- Sc3Ir6AlGa20 (C2): r²SCAN unit-cell edge length a 5.864 Å, unit cell dimension b 19.77 Å, c lattice constant 9.285 Å
- W5Si3 (C2/c), Bi-for-W substitution (BiW) (15-fold site), 1 in every 20 substituted: r²SCAN unit-cell edge length a 10.90 Å, unit cell dimension b 9.676 Å, c lattice constant 4.999 Å, ⟨d⟩ from the doped site to its 15 NNs 2.983 Å, lattice volume change on a per-atom basis 2.507 %
- MgZn3Te4 (Amm2), Cu substituting for Zn (site 2 of 2), 1 in 12: r²SCAN unit-cell edge length a 4.370 Å, unit cell dimension b 8.696 Å, c lattice constant 12.46 Å, ⟨d⟩ from the doped site to its 4 NNs 2.607 Å, lattice volume change on a per-atom basis -0.849 %
- TlSe-type InGaTe2, Si-for-Ga substitution (SiGa), 1 in every 8 substituted: r²SCAN unit-cell edge length a 8.624 Å, c lattice constant 6.696 Å, ⟨d⟩ from the doped site to its 4 NNs 2.557 Å, lattice volume change on a per-atom basis 0.537 %
- CaRuP, (100) film, about 12 Å thick (on the ordered crystal's own axes): GGA-PBEsol unit-cell edge length a 4.023 Å, unit cell dimension b 6.788 Å, mean nearest-neighbour (NN) spacing 2.512 Å, distance between the outermost atomic planes 10.82 Å
- Hf5WCu2 (Fmmm): GGA-PBEsol (remark: doubtful: the cells may differ in a second way, such as a distortion that only some of them made, so their differences needn't come from the stated change) unit-cell edge length a 6.366 Å, unit cell dimension b 6.376 Å, c lattice constant 14.21 Å, mean nearest-neighbour (NN) spacing 2.819 Å, average nearest-neighbor distance around W (CN = 14) 3.102 Å
- BaMgAu (P31m): r²SCAN unit-cell edge length a 8.323 Å, c lattice constant 4.439 Å
- MgRh3In2 (P4/mmm), Tl-for-In substitution (TlIn), 1 in every 8 substituted: r²SCAN unit-cell edge length a 3.187 Å, c lattice constant 9.464 Å, ⟨d⟩ from the doped site to its 14 NNs 2.956 Å, lattice volume change on a per-atom basis 0.572 %
- TiAgCuAl9 (P4mm), Cd-for-Al substitution (CdAl) (next to 8 Al, 2 Cu and 2 Ti), 1 in every 36 substituted: r²SCAN unit-cell edge length a 3.928 Å, c lattice constant 12.23 Å, ⟨d⟩ from the doped site to its 12 NNs 2.852 Å, lattice volume change on a per-atom basis 0.727 %
- As2Se3 (C2/m): r2SCAN+rVV10 unit-cell edge length a 13.69 Å, unit cell dimension b 3.735 Å, c lattice constant 9.491 Å [experimental value: a = 13.37, b = 3.73, c = 9.31 Å (powder, diffraction, on the paper's own axes)]
- ZrCoCu2 (Fmmm): r²SCAN unit-cell edge length a 5.089 Å, unit cell dimension b 5.093 Å, c lattice constant 8.298 Å, crystallographic density Dx 8.563 g/cc, mean nearest-neighbour (NN) spacing 2.544 Å, average nearest-neighbor distance around Zr (CN = 12) 2.679 Å
- IrAu8 (I4/mmm), Cu-for-Au substitution (CuAu) (next to 11 Au and 1 Ir), dopant: Cu, 12.5%: r²SCAN unit-cell edge length a 8.616 Å, c lattice constant 4.000 Å, ⟨d⟩ from the doped site to its 12 NNs 2.829 Å, lattice volume change on a per-atom basis -3.573 %
- BeZnTe2 (P3m1), Ga-for-Zn substitution (GaZn), 1 in every 9 substituted: r²SCAN unit-cell edge length a 4.157 Å, c lattice constant 6.905 Å, ⟨d⟩ from the doped site to its 4 NNs 2.720 Å, lattice volume change on a per-atom basis 0.907 %
- FrZnBi (P-6m2): r²SCAN unit-cell edge length a 4.724 Å, c lattice constant 6.277 Å, crystallographic density Dx 6.808 g/cc, mean nearest-neighbour (NN) spacing 3.204 Å, closest atom–atom distance 2.727 Å
- PbTi3O7 (P21/m), Sc-for-Ti substitution (ScTi) (site 3 of 3), 1 in every 12 substituted: r²SCAN unit-cell edge length a 6.632 Å, unit cell dimension b 3.803 Å, c lattice constant 10.78 Å, ⟨d⟩ from the doped site to its 6 NNs 2.089 Å, lattice volume change on a per-atom basis 0.650 %
- cubic TiAl3, Pb-for-Ti substitution (PbTi), dopant: Pb, 12.5%: r²SCAN unit-cell edge length a 4.004 Å, ⟨d⟩ from the doped site to its 12 NNs 2.915 Å, lattice volume change on a per-atom basis 3.734 %
- Cs2Y2S3Te (P3m1): r²SCAN unit-cell edge length a 4.185 Å, c lattice constant 16.59 Å
- IrSnSe4 (C2/m): r2SCAN+D3(BJ) unit-cell edge length a 11.52 Å, unit cell dimension b 3.710 Å, c lattice constant 6.649 Å, crystallographic density Dx 7.504 g/cc, mean nearest-neighbour (NN) spacing 2.520 Å, β angle of the conventional unit cell 102.5 °
- KLiMgO2 (C2/m), Be substituting for Li, 1 in 6: r²SCAN unit-cell edge length a 10.72 Å, unit cell dimension b 3.334 Å, c lattice constant 8.360 Å, ⟨d⟩ from the doped site to its 6 NNs 1.911 Å, lattice volume change on a per-atom basis 2.926 %
- CsAuS (Cmcm), As substituting for S, 1 in 8: HSE unit-cell edge length a 7.132 Å, unit cell dimension b 8.636 Å, c lattice constant 6.997 Å, ⟨d⟩ from the doped site to its 2 NNs 2.411 Å, lattice volume change on a per-atom basis 1.403 %
- Ti3Ge (Pm-3n), Zn substituting for Ge, 1 in 8: r²SCAN unit-cell edge length a 5.034 Å, ⟨d⟩ from the doped site to its 12 NNs 2.828 Å, lattice volume change on a per-atom basis 0.060 %
- CdCN2 (R-3m), Ge-for-Cd substitution (GeCd), 1 in every 16 substituted: HSE unit-cell edge length a 3.571 Å, c lattice constant 14.50 Å, ⟨d⟩ from the doped site to its 6 NNs 2.400 Å, lattice volume change on a per-atom basis 0.121 %
- Ga2PAs (Pmc21): HSE unit-cell edge length a 3.923 Å, unit cell dimension b 6.798 Å, c lattice constant 6.465 Å, crystallographic density Dx 4.727 g/cc, mean nearest-neighbour (NN) spacing 2.386 Å, average nearest-neighbor distance around Ga (CN = 4) 2.410 Å
- FeCu3O6 (Cmmm): r²SCAN (remark: not the ground state) unit-cell edge length a 7.354 Å, unit cell dimension b 9.616 Å, c lattice constant 2.823 Å